When ZrPtSi(001) in No. 62 (7.5 Å film) is calculated with PBEsol, the mean distance to the nearest neighbour is 2.549 Å, the distance between the film's outermost nuclei is 6.146 Å and the shortest distance between two atoms is 2.427 Å. We ran PBE on HgSb4(001) in No. 14 (14.3 Å film) and found that its work function is 4.46 eV. As measured, MnPt3 (Pm-3m) has an ordered moment of 3.64 μB (Cu3Au type, for Mn). We ran revPBE on L12 MnPt3 in Pm-3m and found that its density of states within about 0.2 eV of the Fermi level is 0.779 states/eV per atom, its mean Fermi velocity is 4.228 10⁵ m/s, its spin polarisation near the Fermi level is 26.07 % and its largest spin moment on one atom is 3.768 μB. When LaPt2GeSi(100) in No. 129 (4.4 Å film) is calculated with PBEsol (remark: doubtful: it includes the strain energy of another functional's geometry), the surface energy is 1.38 J/m². We ran PET-MAD-S 1.6 (machine-learned potential) on AlBN2 in No. 8 and found that its volume is 8.7 Å³ per atom. We ran PBEsol on B2NP in No. 160 (remark: doubtful: it includes the strain energy of another functional's geometry) and found that its formation energy is -0.35 eV per atom. When Ti2Ni2GeSi(100) in No. 31 (7.3 Å film) is calculated with optB88-vdW, the calculated band gap is 0.00 eV. When SnSe (Pnma) is measured, the band gap is 0.99 eV (orthorhombic (GeS-type, Pnma), single crystal, 20 K, x-polarised optical absorption). When orthorhombic SnSe in No. 62 is calculated with r2SCAN+rVV10, the calculated band gap is 0.80 eV. We ran PW91 on MoSiC2 in No. 156 (remark: doubtful) and found that its density of states within about 0.2 eV of the Fermi level is 0.285 states/eV per atom. When V substituting for Ru in Sr2RuSnO6 in I4/m (1 in 4) is calculated with PBEsol, the density of states within about 0.4 eV of the Fermi level is 0.364 states/eV per atom, the spin polarisation near the Fermi level is -79.87 %, the net spin moment of the cell is 5.001 μB and the largest spin moment on one atom is 0.980 μB. When a neutral Se vacancy (site 1 of 2) in Ga4TeSe2S in P3m1 (32-atom cell) is calculated with HSE06+D3(BJ), the calculated widest gap near the Fermi level is 0.408 eV and the calculated gap between filled and empty levels is 0.408 eV. We ran LAK on Y2ScTl9 in P-3m1 (remark: doubtful: it includes the strain energy of another functional's geometry) and found that its formation energy is 0.07 eV per atom. When HfIrSi2(100) in No. 31 (6.1 Å film) is calculated with revPBE, the density of states within about 0.2 eV of the Fermi level is 0.533 states/eV per atom. We ran PET-OMAD-S (machine-learned potential) on GaBNSb in No. 156 and found that its volume is 14.9 Å³ per atom. When an ultrathin sheet of ReSSe in No. 164 (4 layers) is calculated with PBE+D3(BJ), the density of states within about 0.2 eV of the Fermi level is 0.613 states/eV per atom. We ran PBE on alpha-Hf(10-10) (11.1 Å film) and found that its surface energy is 1.87 J/m². We ran PBE+D3 on an ultrathin sheet of SnHgSe2 in No. 8 (2 layers) and found that its hole mass (harmonic mean over directions) is 1.574 m_e. When Zr substituting for Na in NaTh3 in Pm-3m (1 in 8) is calculated with r²SCAN, the lattice constant a is 5.017 Å, the mean distance from the doped site to its 12 nearest neighbours is 3.483 Å and the change in volume per atom is -0.431 %. When P substituting for S (next to 3 Sn) in Sn2PtS4Se2 in P-3m1 (1 in 16) is calculated with SevenNet-l3i5 (machine-learned potential) (remark: doubtful: it includes the strain energy of another functional's geometry), the substitution energy is 1.65 eV. When Cd4S2SeTe in No. 6 is calculated with mBJ, the hole mass (harmonic mean over directions) is 0.459 m_e. Measurements on AgAlS2 (I-42d) find a density of 3.94 g/cm³ (chalcopyrite) and a = 5.707, c = 10.28 Å (chalcopyrite, 298 K). When chalcopyrite AgAlS2 in I-42d is calculated with PBE, the density is 3.820 g/cm³, the mean distance to the nearest neighbour is 2.351 Å, the lattice constant a is 5.740 Å, the lattice constant c is 10.50 Å and the mean distance from Ag to its 4 nearest neighbours is 2.573 Å. When a neutral Te interstitial in WMoTe4 in P-6m2 (24-atom cell) is calculated with rev-vdW-DF2, the largest shift of a host atom is 0.424 Å. When WMoSe4 in Pmmn is calculated with MACE-MPA-0+D3(BJ) (machine-learned potential), the volume is 20.6 Å³ per atom. Measurements on TiSi2 (Fddd) find a work function of 4.1 eV. When C54 TiSi2(001) (10.7 Å film) is calculated with PBE, the work function is 3.71 eV. We ran PBEsol on a (001) film of ThN (about 13 Å thick, with Y for the outermost Th) (remark: doubtful) and found that its work function is 1.96 eV. When bulk BiTeI (trigonal polar layered, P3m1) is measured, the band gap is 0.36 eV (optical spectroscopy). We ran HSE06@PBE on an ultrathin sheet of BiTeI in No. 156 (3 layers) and found that its calculated band gap is 1.35 eV. We ran PBEsol on Hg2ZnSTe2 in No. 44 (remark: without LO-TO splitting) and found that its highest zone-center phonon frequency is 231 cm⁻¹. When Hg2ZnTe3(010) in No. 44 (13.3 Å film) is calculated with r²SCAN, the surface energy is 0.16 J/m². When Ga substituting for Si in Ti2Pt2GeSi in Pmn21 (1 in 4) is calculated with r²SCAN, the density of states within about 0.4 eV of the Fermi level is 0.474 states/eV per atom. We ran PBEsol on Pb4SnTe5 in No. 166 and found that its formation energy is -0.36 eV per atom. We ran PBE0@PBE on a Sn(i)^{0} center in CdSnF6 in No. 148 (32-atom cell) and found that its calculated widest gap near the Fermi level is 3.699 eV and its calculated gap between filled and empty levels is 3.699 eV. In experiments on Cu (Fm-3m), the volume is 11.83 Å³/atom (diffraction). We ran LDA on fcc Cu and found that its volume is 11.0 Å³ per atom.